DFT results

We ran PBEsol on HSE06 bands+SOC on ZnO in F-43m and found that its one-third of the trace of the electron mobility tensor at 300 K is 311.5 cm2/V·s, its average electron mobility μ$_e$ parallel to the strain plane at 300 K is 311.5 cm2/V·s and its out-of-plane electron mobility at 300 K under in-plane strain is 311.5 cm2/V·s. In experiments on ZnO (zincite, P63mc), the electron mobility is 200 cm²/(V s) (lattice mobility).
We ran PBEsol on HSE06 bands+SOC on AlSb in F$\bar{4}$3m, No. 216 (at 4 gigapascals) and found that its one-third of the trace of the electron mobility tensor at 300 K is 370.7 cm2/V·s and its μ$_p$ at 300 K (isotropic average) is 519.7 cm2/V·s. Experimentally, AlSb (cubic, F-43m) at ambient pressure has an electron mobility of 200 cm²/(V s) (300 K) and a hole mobility of 400 cm²/(V s).
We ran PBEsol on HSE06 bands+SOC on zinc-blende CdSe (ε$_{biax}$ = -0.5% in the (001) plane) and found that its one-third of the trace of the electron mobility tensor at 300 K is 759.9 cm2/V·s, its average electron mobility μ$_e$ parallel to the strain plane at 300 K is 760.4 cm2/V·s, its out-of-plane electron mobility at 300 K under in-plane strain is 758.9 cm2/V·s, its μ$_p$ at 300 K (isotropic average) is 51.70 cm2/V·s, its μ$_h$ (strain-plane average, 300 K) is 53.46 cm2/V·s and its μ$_h$ (300 K, perpendicular to the strained plane) is 48.16 cm2/V·s. When unstrained CdSe (zincblende, F-43m) is measured, the hole mobility is 10 cm²/(V s) (intrinsic). When unstrained CdSe (β, F-43m) is measured, the electron mobility is 500 cm²/(V s) (single crystal, 300 K, largest measured, nearly pure).
We ran PBEsol on HSE06 bands+SOC on zinc-blende AlAs in F$\bar{4}$3m, No. 216 ([110] axis strained uniaxially by +1.5%) and found that its one-third of the trace of the electron mobility tensor at 300 K is 511.3 cm2/V·s, its longitudinal electron mobility (parallel to stress, 300 K) is 765.6 cm2/V·s, its mean electron mobility transverse to the applied stress at 300 K is 384.1 cm2/V·s, its μ$_p$ at 300 K (isotropic average) is 255.6 cm2/V·s, its hole mobility along the stress direction at 300 K is 132.1 cm2/V·s and its 300 K mobility of holes averaged over directions perpendicular to the stress is 317.4 cm2/V·s. In experiments on unstrained AlAs (F-43m), the hole mobility is 100 cm²/(V s) (approximate). In experiments on unstrained AlAs (cubic, F-43m), the electron mobility is 180 cm²/(V s) (300 K).
We ran PBEsol on HSE06 bands+SOC on ZnTe in F$\bar{4}$3m, No. 216 (ε$_{biax}$ = -2.4% in the (001) plane) and found that its one-third of the trace of the electron mobility tensor at 300 K is 1497 cm2/V·s, its average electron mobility μ$_e$ parallel to the strain plane at 300 K is 1499 cm2/V·s, its out-of-plane electron mobility at 300 K under in-plane strain is 1492 cm2/V·s, its μ$_p$ at 300 K (isotropic average) is 318.3 cm2/V·s, its μ$_h$ (strain-plane average, 300 K) is 363.6 cm2/V·s and its μ$_h$ (300 K, perpendicular to the strained plane) is 227.5 cm2/V·s. Experimentally, unstrained ZnTe (F-43m) has a hole mobility of 100 cm²/(V s) (298 K). Experimentally, unstrained ZnTe (zincblende, F-43m) has an electron mobility of 340 cm²/(V s) (300 K).
When ScInN$_2$ in P3m1, No. 156 (ε$_{biax}$ = -1% in the (0001) plane) is calculated with PBEsol on HSE06 bands+SOC, the one-third of the trace of the electron mobility tensor at 300 K is 653.9 cm2/V·s, the average electron mobility μ$_e$ parallel to the strain plane at 300 K is 789.7 cm2/V·s, the out-of-plane electron mobility at 300 K under in-plane strain is 382.3 cm2/V·s, the μ$_p$ at 300 K (isotropic average) is 20.12 cm2/V·s and the μ$_h$ (strain-plane average, 300 K) is 30.07 cm2/V·s.
When ZB GaAs is calculated with PBEsol on HSE06 bands+SOC, the one-third of the trace of the electron mobility tensor at 300 K is 9077 cm2/V·s and the μ$_p$ at 300 K (isotropic average) is 405.7 cm2/V·s. In experiments on it, the electron mobility is 0.85 m²/(V s) (zinc blende, 298 K) and the hole mobility is 400 cm²/(V s) (bulk).
When SrGaGeH in P3m1, No. 156 is calculated with PBEsol on HSE06 bands+SOC, the one-third of the trace of the electron mobility tensor at 300 K is 219.4 cm2/V·s, the μ$_e$ in the basal plane at 300 K is 294.9 cm2/V·s, the c-axis electron mobility μ$_n$ (300 K) is 68.49 cm2/V·s, the μ$_p$ at 300 K (isotropic average) is 357.7 cm2/V·s, the μ$_h$,ab (300 K) is 430.9 cm2/V·s and the hole mobility μ$_h$ along [001] at 300 K is 211.3 cm2/V·s.
When zinc-blende AlP is calculated with PBEsol on HSE06 bands+SOC, the one-third of the trace of the electron mobility tensor at 300 K is 518.0 cm2/V·s, the average electron mobility μ$_e$ parallel to the strain plane at 300 K is 518.0 cm2/V·s, the out-of-plane electron mobility at 300 K under in-plane strain is 518.0 cm2/V·s, the μ$_p$ at 300 K (isotropic average) is 97.24 cm2/V·s, the μ$_h$ (strain-plane average, 300 K) is 97.24 cm2/V·s and the μ$_h$ (300 K, perpendicular to the strained plane) is 97.24 cm2/V·s. In the lab, AlP (F-43m) shows an electron mobility of 80 cm²/(V s) (zincblende, 300 K, intrinsic).
When NaYSe$_2$ in R$\bar{3}$m, No. 166 is calculated with PBEsol on HSE06 bands+SOC, the one-third of the trace of the electron mobility tensor at 300 K is 37.29 cm2/V·s, the μ$_e$ in the basal plane at 300 K is 40.68 cm2/V·s, the c-axis electron mobility μ$_n$ (300 K) is 30.52 cm2/V·s, the μ$_p$ at 300 K (isotropic average) is 32.02 cm2/V·s, the μ$_h$,ab (300 K) is 42.95 cm2/V·s and the hole mobility μ$_h$ along [001] at 300 K is 10.17 cm2/V·s.
We ran PBEsol on HSE06 bands+SOC on MgGeN$_2$ in R$\bar{3}$m, No. 166 and found that its one-third of the trace of the electron mobility tensor at 300 K is 405.8 cm2/V·s, its μ$_e$ in the basal plane at 300 K is 453.3 cm2/V·s, its c-axis electron mobility μ$_n$ (300 K) is 310.7 cm2/V·s, its μ$_p$ at 300 K (isotropic average) is 72.22 cm2/V·s, its μ$_h$,ab (300 K) is 99.04 cm2/V·s and its hole mobility μ$_h$ along [001] at 300 K is 18.58 cm2/V·s.
We ran PBEsol on HSE06 bands+SOC on zinc-blende GaP (ε$_{biax}$ = -2.4% in the (001) plane) and found that its one-third of the trace of the electron mobility tensor at 300 K is 388.1 cm2/V·s, its average electron mobility μ$_e$ parallel to the strain plane at 300 K is 316.7 cm2/V·s, its out-of-plane electron mobility at 300 K under in-plane strain is 531.0 cm2/V·s, its μ$_p$ at 300 K (isotropic average) is 434.7 cm2/V·s, its μ$_h$ (strain-plane average, 300 K) is 445.3 cm2/V·s and its μ$_h$ (300 K, perpendicular to the strained plane) is 413.6 cm2/V·s. When unstrained GaP (F-43m) is measured, the hole mobility is 135 cm²/(V s) (295 K, Hall mobility). When unstrained GaP (zincblende, F-43m) is measured, the electron mobility is 150 cm²/(V s) (300 K).